orthorhombic ytterbium dihydride, (110) surface, thickness t = 7.4 Å by PBEsol (remark: 4f levels left out) => VBM depth below vacuum 4.6 eV
3R-molybdenum disulfide (R3m, No. 160), nanosheet, 4L by PBE+D3(BJ) (remark: doubtful) => VBM depth below vacuum 5.1 eV; vs experiment: MoS2 (2H monolayer, P63/mmc): ionisation energy = 6.02 eV (monolayer, UPS)
Sc2TiSiO7 (Cm), (010) surface, 12.9 Å film by LDA => VBM depth below vacuum 6.6 eV
Sn2S3Se (Pm), sheet, 2 layers by LDA => VBM depth below vacuum 6.5 eV
Mg2ZnO3 (Immm, No. 71), (010) surface, thickness t = 8.6 Å by PBEsol0 => VBM depth below vacuum 6.4 eV
Ge2Si3C3Sn2 (R3m, No. 160), (11-20) surface, thickness t = 7.3 Å by r2SCAN => VBM depth below vacuum 4.6 eV
HfSSe (P2/m, No. 10), nanosheet, 3L by PBE0@PBE => VBM depth below vacuum 6.6 eV
lanthanum aluminate (I4/mcm, No. 140), (100) surface, thickness t = 8.1 Å by LDA => VBM depth below vacuum 6.5 eV
SnSiC2 (P63mc), (11-20) surface, 5.0 Å film by PBE0@PBE (remark: doubtful: the step to a band edge, which was taken from another method's bands, may not hold here) => VBM depth below vacuum 5.4 eV
SnPtS2Se2 (C2/m, No. 12), nanosheet, 3L by PBE+D3(BJ) => VBM depth below vacuum 5.3 eV
anti-CdCl2-type cesium oxide, (11-20) surface, thickness t = 18.6 Å by TPSS => VBM depth below vacuum 2.1 eV
BaPSe3 (P21/c, No. 14), (010) surface, thickness t = 8.1 Å by PBE => VBM depth below vacuum 4.3 eV